| crystal | space group | case | theory | remark | result | experiment |
|---|---|---|---|---|---|---|
| SrLaAg$_{2}$Ge$_{2}$ | #164 | - | vdW-DF-cx | doubtful: it relaxed to a cell whose proportions differ from the given one's by over 8% | frequency of the lowest Γ-point optical mode (negative values denote imaginary frequencies) 47.43 cm⁻¹ | - |
| ilmenite-type magnesium metagermanate | - | uniaxial strain ∥ [0001]: -3% | r²SCAN+D3(BJ) | - | theoretical minimum direct energy gap 4.941 eV | unstrained MgGeO3 (Pbca): optical gap 5.68 eV (polycrystal, 295 K, diffuse reflectance) |
| CaMgIn$_{2}$I$_{6}$ | #6 | - | MVS | - | theoretical minimum direct energy gap 3.139 eV | - |
| Sr3Ga2O6 | I4/mmm | - | WC | doubtful: it includes the strain energy of another functional's geometry | heat of formation -2.6 eV atom⁻¹ | - |
| Ba$_{2}$MgTe$_{2}$Cl$_{2}$ | #139 | - | PET-OMAD-S (machine-learned potential) | without LO-TO splitting | maximum zone-center phonon frequency (no LO-TO splitting) 234 cm⁻¹ | - |
| BaLa2S4 | Fd-3m | - | PBEsol | - | frequency of the highest optical mode at Γ in the computed cell 281.2 cm⁻¹; Poisson's ratio (Hill) 0.420 | - |
| tellurium(IV) oxide | #5 | - | LDA | - | theoretical minimum direct energy gap 2.719 eV | TeO2 (alpha-TeO2 (paratellurite), P41212): smallest direct gap 3.79 eV (powder, diffuse reflectance spectroscopy) |
| Ag$_{3}$TaS$_{2}$Te$_{2}$ | #5 | - | mBEEF | - | theoretical bandgap 0.7 eV | - |
| Sr3PbTe4 | P4/mmm | - | PBEsol | - | theoretical minimum direct energy gap 1.314 eV | - |
| NbCu$_{3}$ | #221 | - | optB88-vdW | - | electronic density of states near the Fermi level (within about 0.2 eV) 1.748 states/eV per atom; average Fermi velocity 1.975 10⁵ m/s | - |
| Ca$_{3}$MgSe$_{4}$ | #44 | - | PBEsol | - | hole conductivity effective mass (directional harmonic mean) 0.381 m0; G$_{H}$ 11.54 GPa; isotropic Young's modulus in the Voigt–Reuss–Hill (VRH) scheme 31.69 GPa; frequency of the highest optical mode at Γ in the computed cell 260.2 cm⁻¹; Poisson's ratio (Hill) 0.374; isotropic aggregate V$_{P}$ 4.189 km/s | - |
| Fr$_{2}$BaSrF$_{6}$ | #225 | (111) plane strained biaxially by +1% | PET-MAD-S 1.6 (machine-learned potential) | - | frequency of the lowest Γ-point optical mode (negative values denote imaginary frequencies) -44.92 cm⁻¹ | - |
| Hf$_{2}$TiSnC$_{4}$ | #156 | - | mBJ | - | theoretical bandgap 1.7 eV | - |
| KLiPdCl$_{6}$ | #149 | (11-20) plane strained biaxially by -0.8% | r2SCAN | - | static k value 6 | - |
| Ba$_{2}$LaTaO$_{6}$ | #148 | uniaxial [1-100] strain of +2.4%, laterally clamped | PBEsol | - | theoretical minimum direct energy gap 3.690 eV | - |
| NOClF$_{4}$ | #108 | at 3 GPa | r²SCAN+D3(BJ) | - | relative change in volume ΔV/V$_{0}$ -9.591 % | - |
| CuInSSe | #24 | - | r2SCAN | - | frequency of the lowest Γ-point optical mode (negative values denote imaginary frequencies) 61.91 cm⁻¹ | - |
| AgCuAl2Te4 | I-42m | - | PET-OMAD-S (machine-learned potential) | without LO-TO splitting | maximum zone-center phonon frequency (no LO-TO splitting) 333 cm⁻¹ | - |
| Sr2PdAl2Ga | P-6m2 | - | rSCAN | doubtful: it includes the strain energy of another functional's geometry | heat of formation -0.5 eV atom⁻¹ | - |
| Ta$_{3}$PtN | #47 | - | optB86b-vdW | doubtful: it includes the strain energy of another functional's geometry | heat of formation -0.7 eV atom⁻¹ | - |
| CuAl2-type Ta2Ni | I4/mcm | -3% biaxial strain in the (001) plane | PET-MAD-S 1.6 (machine-learned potential) | without LO-TO splitting | maximum zone-center phonon frequency (no LO-TO splitting) 305 cm⁻¹ | - |
| CuScSi2O6 | R32 | - | r2SCAN | - | heat of formation -2.5 eV atom⁻¹ | - |
| LaNiCuGa | #160 | - | HSE03 | without LO-TO splitting | maximum zone-center phonon frequency (no LO-TO splitting) 217 cm⁻¹ | - |
| CsNaSe | P-6m2 | - | PET-OMAD-S (machine-learned potential) | - | frequency of the lowest Γ-point optical mode (negative values denote imaginary frequencies) 52.00 cm⁻¹ | - |